First-principles data

TaVO5 (tantalum vanadium oxide) [Pmc2_1], under biaxial strain of +4.5% in the (001) plane by LAK -> calculated energy band gap 1.78 eV
Zr4TiRuN6 (zirconium titanium ruthenium nitride) [Amm2] by WC -> N(E) within ~0.4 eV of EF 0.405 states/eV per atom
NbCr3Al2C2 (niobium chromium aluminum carbide) [P3m1] by MS-PBEl -> cell volume per atom 11.9 Å³ per atom
LiAlO2 (lithium aluminum oxide) [Cm] by MACE-MPA-0 (machine-learned potential) -> cell volume per atom 12.0 Å³ per atom [experiment: LiAlO2 (P41212): volume = 10.52 Å³/atom (diffraction)]
MgCuHfO4 [Imma] by r2SCAN meta-GGA -> net magnetization 0.14 Bohr magnetons per atom
Ca3Nb2TiO9 (calcium niobium titanium oxide) [P-3m1] by GAM -> cell volume per atom 12.7 Å³ per atom
V2CrP6 (vanadium chromium phosphide) [P6/mmm] by MACE-MPA-0 (machine-learned potential) (remark: doubtful: it relaxed to a cell whose proportions differ from the given one's by over 8%; without LO-TO splitting) -> top zone-centre optical mode 335 cm^-1
CdCuAs [I41md] by TASK -> N(E) within ~0.2 eV of EF 0.279 states/eV per atom
Ga5N3Sb2 [R3m] by r2SCAN meta-GGA -> cell volume per atom 17.1 Å³ per atom
Ta3V3N10 (tantalum vanadium nitride) [Amm2] by PET-OMAD-S (machine-learned potential) -> cell volume per atom 11.6 Å³ per atom
Ag6AsPS6 [R3], under 1 GPa by r2SCAN+D3(BJ) -> cell volume per atom 20.0 Å³ per atom
Lu3CuO6 (lutetium copper oxide) [P-1], -3% strain applied along the [010] axis by r2SCAN meta-GGA -> electron effective mass 1.63 m₀
Cd6Si2NF [Fm-3m], on the lattice of Ca6Si2NF by r2SCAN meta-GGA -> N(E) within ~0.2 eV of EF 0.391 states/eV per atom
KBaP [F-43m] by DFT (PBEsol) -> VRH Poisson's ratio 0.297, longitudinal sound velocity vl (polycrystalline) 3.647 km/s, transverse sound velocity vt of the polycrystalline aggregate 1.960 km/s, Debye temperature ΘD from the average sound velocity 197.9 K
TiS2 [R-3m], at 3 GPa by r2SCAN+D3(BJ) -> ΔV/V0 -6.900 %
ScLuO3 [R-3c] by r2SCAN meta-GGA -> calculated energy band gap 3.51 eV